Computed values

According to GGA-PBEsol, orthorhombic Ta₂Al₃Si (Fmmm, #69) (remark: without LO-TO splitting) has a highest phonon wavenumber at q = 0 (without LO–TO splitting) of 425 1/cm. At the optB88-vdW level, trigonal KGeO₆I (P312, #149) (remark: without LO-TO splitting) shows a highest phonon wavenumber at q = 0 (without LO–TO splitting) of 634 1/cm. At the rVV10 level, rhombohedral Sn₂ZrSe₆ (R3̄, #148) (-3.6% (0001) biaxial strain) (remark: without LO-TO splitting) shows a highest phonon wavenumber at q = 0 (without LO–TO splitting) of 239 1/cm. According to DFT-LDA, hexagonal ZnGeN₂ (zinc germanium dinitride) (P6₃/mmc, #194) (remark: without LO-TO splitting) has a highest phonon wavenumber at q = 0 (without LO–TO splitting) of 899 1/cm. Experiment gives ZnGeN2 (Pna21) a highest zone-centre phonon of 785.9 cm⁻¹ (single crystal, polarized micro-Raman). According to PET-OMat-S (machine-learned potential), rock-salt InP (Fm-3m) (remark: without LO-TO splitting) has a highest phonon wavenumber at q = 0 (without LO–TO splitting) of 131 1/cm. Experimentally, InP (F-43m) has a highest zone-centre phonon of 304 cm⁻¹ (at room temperature, by Raman scattering, on a single crystal). At the r²SCAN level, monoclinic Li₂LuBiTe₄ (P2/m, #10) (remark: without LO-TO splitting) shows a highest phonon wavenumber at q = 0 (without LO–TO splitting) of 198 1/cm. According to r²SCAN, orthorhombic Cd₂Mg₃S₃Se₂ (Imm2, #44) (remark: without LO-TO splitting) has a highest phonon wavenumber at q = 0 (without LO–TO splitting) of 374 1/cm. At the GGA-PBEsol level, rhombohedral HfSi₆C₂Ge₅ (R3m, #160) (remark: without LO-TO splitting) shows a highest phonon wavenumber at q = 0 (without LO–TO splitting) of 710 1/cm. At the r²SCAN level, tetragonal ZrCuIn₂ (P4/mmm, #123) (using the ZrAgIn₂ cell parameters) (remark: without LO-TO splitting) shows a highest phonon wavenumber at q = 0 (without LO–TO splitting) of 195 1/cm. At the SevenNet-l3i5 (machine-learned potential) level, tetragonal LiZn₂GaSe₄ (I4̄2m, #121) (remark: without LO-TO splitting) shows a highest phonon wavenumber at q = 0 (without LO–TO splitting) of 344 1/cm. According to GFN1-xTB (tight binding), orthorhombic Al₄P₂AsSb (Pmm2, #25) (remark: without LO-TO splitting) has a highest phonon wavenumber at q = 0 (without LO–TO splitting) of 409 1/cm. According to CHGNet 0.3.0 (machine-learned potential), C40 VSi2 (P6222) (-1.2% uniaxial strain along [11-20]) (remark: without LO-TO splitting) has a highest phonon wavenumber at q = 0 (without LO–TO splitting) of 313 1/cm. At the GGA-PBEsol level, orthorhombic Na₄BrCl₃ (Amm2, #38) (remark: without LO-TO splitting) shows a highest phonon wavenumber at q = 0 (without LO–TO splitting) of 209 1/cm. At the GGA-PBEsol level, cubic SrCaAuSb (F4̄3m, #216) (remark: without LO-TO splitting) shows a highest phonon wavenumber at q = 0 (without LO–TO splitting) of 153 1/cm. According to GGA-PBEsol, cubic MgAu₂Al (Fm3̄m, #225) (remark: without LO-TO splitting) has a highest phonon wavenumber at q = 0 (without LO–TO splitting) of 263 1/cm. According to HSE, δ′-NbN (P63/mmc) (-0.8% uniaxial strain along [0001]) (remark: without LO-TO splitting) has a highest phonon wavenumber at q = 0 (without LO–TO splitting) of 702 1/cm.